First-principles data

Within MACE-MPA-0 (machine-learned potential), tetragonal Al5 Co1 Zr1 [P4/mmm, no. 123] (remark: without LO-TO splitting) is found to have a top zone-centre optical mode of 383 1/cm. Al4TiGeO10 [Amm2] was studied in DFT (r2SCAN) (remark: without LO-TO splitting), where its top zone-centre optical mode equals 903 1/cm. Within HISS, Ge2Si [Fm-3m] (remark: without LO-TO splitting) is found to have a top zone-centre optical mode of 237 1/cm. hexagonal zinc telluride (ZnTe) [P6_422, no. 181] ((11-20)-plane biaxial strain: -1.2%) was studied in bond-order (force field) (remark: doubtful: it relaxed to a cell whose proportions differ from the given one's by over 8%; without LO-TO splitting), where its top zone-centre optical mode equals 256 1/cm. As measured, unstrained ZnTe (F-43m) has a highest zone-centre phonon of 176.8 cm⁻¹ (inelastic neutron scattering at room temperature). Within AM05, orthorhombic calcium orthostannate (Ca2SnO4) [Pbam, no. 55] (remark: without LO-TO splitting) is found to have a top zone-centre optical mode of 590 1/cm. CaBi2O6 [P-31m] (+0.5% biaxial strain in the (0001) plane) was studied in hybrid DFT (HSE06) (remark: without LO-TO splitting), where its top zone-centre optical mode equals 596 1/cm. Within DFT (PBEsol), tetragonal Ag1 Al2 Cu1 Te4 [I-4, no. 82] ((100)-plane biaxial strain: +1%) (remark: without LO-TO splitting) is found to have a top zone-centre optical mode of 314 1/cm. tetragonal Au1 Mg1 Pd1 [I4mm, no. 107] was studied in SevenNet-l3i5 (machine-learned potential) (remark: without LO-TO splitting), where its top zone-centre optical mode equals 227 1/cm. YNi4Ga [Cmmm] was studied in PET-OMat-S (machine-learned potential) (remark: without LO-TO splitting), where its top zone-centre optical mode equals 312 1/cm. orthorhombic Mo2 Nb1 V1 [Imm2, no. 44] was studied in DFT (PBEsol) (remark: without LO-TO splitting), where its top zone-centre optical mode equals 280 1/cm. rutile HfO2 [P42/mnm] (-1% biaxial strain in the (001) plane) was studied in DFT (PBEsol) (remark: without LO-TO splitting), where its top zone-centre optical mode equals 817 1/cm. As measured, unstrained HfO2 (P21/c) has a highest zone-centre phonon of 773 cm⁻¹ (Raman scattering). Within hybrid DFT (HSE06), orthorhombic Ga1 Ru1 Zn1 [Pmmm, no. 47] (keeping the MgRuGa lattice) (remark: without LO-TO splitting) is found to have a top zone-centre optical mode of 293 1/cm. Within hybrid DFT (HSE06), B2 TiRu [Pm-3m, no. 221] (-4.5% [111] uniaxial strain) (remark: without LO-TO splitting) is found to have a top zone-centre optical mode of 269 1/cm. Within MACE-MPA-0 (machine-learned potential), orthorhombic Au1 C2 Y1 [Amm2, no. 38] (remark: without LO-TO splitting) is found to have a top zone-centre optical mode of 1150 1/cm. Within PET-OMat-S (machine-learned potential), orthorhombic Al1 Co1 Ru1 [Cmcm, no. 63] ((001)-plane biaxial strain: -0.8%) (remark: without LO-TO splitting) is found to have a top zone-centre optical mode of 395 1/cm. trigonal As1 Ga4 N3 [P3m1, no. 156] (+1.5% [1-100] uniaxial strain) was studied in DFT (r2SCAN) (remark: without LO-TO splitting), where its top zone-centre optical mode equals 648 1/cm. tetragonal Ag5 Br1 I4 [I4/mmm, no. 139] ((110)-plane biaxial strain: +2%) was studied in DFT (PBEsol) (remark: without LO-TO splitting), where its top zone-centre optical mode equals 111 1/cm. Within hybrid DFT (HSE06), tetragonal Ni6 Ta1 Tl1 [P4/mmm, no. 123] (remark: without LO-TO splitting) is found to have a top zone-centre optical mode of 257 1/cm. hexagonal molybdenum mononitride (MoN) [P6_3/mmc, no. 194] was studied in PET-OMAD-S (machine-learned potential) (remark: without LO-TO splitting), where its top zone-centre optical mode equals 620 1/cm. Within DFT (PBEsol), tetragonal Co1 Rh1 Sc1 Si2 [I-4m2, no. 119] (remark: without LO-TO splitting) is found to have a top zone-centre optical mode of 509 1/cm. Within DFT (r2SCAN), hexagonal Fe3 Pb1 [P6_3/mmc, no. 194] (remark: without LO-TO splitting) is found to have a top zone-centre optical mode of 249 1/cm. Within optB88-vdW, rhombohedral Se6 Ti2 Zr1 [R-3, no. 148] (remark: without LO-TO splitting) is found to have a top zone-centre optical mode of 267 1/cm. tetragonal Al2 Ge1 Te1 [I-42d, no. 122] was studied in DFT (PBEsol) (remark: without LO-TO splitting), where its top zone-centre optical mode equals 381 1/cm. Within rVV10, orthorhombic titanium trisulfide (TiS3) [Cmcm, no. 63] ((010)-plane biaxial strain: +1.5%) (remark: without LO-TO splitting) is found to have a top zone-centre optical mode of 530 1/cm. Experimentally, unstrained TiS3 (P21/m) has a highest zone-centre phonon of 562 cm⁻¹ (298 K, Ag mode, Raman). MgTiCuZn [F-43m] was studied in DFT (PBEsol) (remark: without LO-TO splitting), where its top zone-centre optical mode equals 293 1/cm. Pd3TeSe5 [R3] was studied in DFT (PBEsol) (remark: without LO-TO splitting), where its top zone-centre optical mode equals 217 1/cm. tetragonal silver thiogallate was studied in DFT (PBEsol) (remark: without LO-TO splitting), where its top zone-centre optical mode equals 351 1/cm. In the lab, it shows a highest zone-centre phonon of 368 cm⁻¹ (a transverse E mode). Within PET-OMat-S (machine-learned potential), TiNiCuIn [F-43m] (remark: without LO-TO splitting) is found to have a top zone-centre optical mode of 218 1/cm. rhombohedral Be2 Cd1 S5 Zn2 [R3m, no. 160] (keeping the Be2CdZn2Se5 lattice) was studied in DFT (r2SCAN) (remark: without LO-TO splitting), where its top zone-centre optical mode equals 552 1/cm. Within MACE-MPA-0 (machine-learned potential), MnSi4 [Im-3m] (on the lattice of MnGe4) (remark: without LO-TO splitting) is found to have a top zone-centre optical mode of 301 1/cm. Within PET-MAD-S 1.6 (machine-learned potential), tetragonal Cd2 Mg1 Te5 Zn2 [I-4m2, no. 119] (remark: without LO-TO splitting) is found to have a top zone-centre optical mode of 289 1/cm. Within DFT (r2SCAN), monoclinic Pd3 Pt6 Sc1 Y2 [C2/m, no. 12] ((010)-plane biaxial strain: -0.75%) (remark: without LO-TO splitting) is found to have a top zone-centre optical mode of 225 1/cm.